Computed values

1. NaZnAl<sub>13</sub>Te<sub>20</sub> (space group P1): r2SCAN magnetic moment 0.00 μB/atom
2. Hf5MnGa3 (space group P63/mcm): r2SCAN (remark: the magnetic order is undecided) magnetic moment 0.01 μB/atom
3. CuZnTiO<sub>4</sub> (space group P4<sub>1</sub>22): HSE06 magnetic moment 0.00 μB/atom
4. zinc-blende InBi: r²SCAN+rVV10 magnetic moment 0.00 μB/atom
5. WMoTe4 (space group Pnma): vdW-DF-cx magnetic moment 0.00 μB/atom
6. LaYV2O6 (space group P21/m): r2SCAN magnetic moment 0.00 μB/atom
7. Hf<sub>2</sub>Ta<sub>6</sub>C<sub>7</sub> (space group P4<sub>3</sub>32): r2SCAN magnetic moment 0.00 μB/atom
8. LiY4GaSi2 (space group I4/mcm): r2SCAN magnetic moment 0.00 μB/atom
9. ordered ZnSe<sub>0.75</sub>S<sub>0.25</sub> (space group P-43m): HSE06 magnetic moment 0.00 μB/atom
10. rock-salt MgS (space group Fm-3m): HSEsol magnetic moment 0.00 μB/atom
11. Fe<sub>8</sub>AuB<sub>8</sub> (space group Pmmn): r2SCAN (remark: the magnetic order is undecided) magnetic moment 0.91 μB/atom
12. CrSbSe<sub>3</sub> (space group Pnma): r²SCAN+rVV10 magnetic moment 0.60 μB/atom [observed: saturation moment per atom = 0.6 μB (polycrystal, saturation magnetisation by VSM at 1.8 K)]